| Compound | Space group | Method | Volume [A^3/atom] | measured |
|---|---|---|---|---|
| Ag1 Bi2 Cl1 S3 | P2$_1$/m | r²SCAN+rVV10 | 23.1 | volume 23.39 Å³/atom (diffraction) |